Computed values

Al2MoNb3C2 in P3m1, No. 156
functional: HSE03
calculated band gap Eg: 0.00 eV

ScO2 in Immm, No. 71
functional: hybrid DFT (HSE06)
calculated band gap Eg: 5.03 eV

In2Ba3O6 in I4/mmm, No. 139
functional: r2SCAN50
calculated band gap Eg: 5.16 eV
measured: band gap = 2.8 eV (tetragonal, powder)

CsSbO2 in C2/c, No. 15
functional: WC
calculated band gap Eg: 2.38 eV

Bi2TaNbO8 in P2
functional: DFT (r2SCAN)
calculated band gap Eg: 2.70 eV

AgKCsSb in Ama2, No. 40
functional: DFT (LDA)
calculated band gap Eg: 1.01 eV

Al2In5P4As3 in R3m, No. 160, on the lattice of Ga5Al2P4As3
functional: hybrid DFT (HSE06)
calculated band gap Eg: 1.36 eV

IrNbMoTi in F-43m, No. 216, on the lattice of TiTaNbIr
functional: HISS
calculated band gap Eg: 0.00 eV

Sn7Si9 in R3m, No. 160
functional: DFT (LDA)
calculated band gap Eg: 0.00 eV

L12 NbZn3 in Pm-3m
functional: DFT (r2SCAN)
calculated band gap Eg: 0.00 eV

ZrSiC2 in P3m1, -1.2% biaxial strain in the (0001) plane
functional: r2SCAN0
calculated band gap Eg: 2.03 eV

CuPdScGe2 in I-4m2, No. 119
functional: HSE03
calculated band gap Eg: 0.00 eV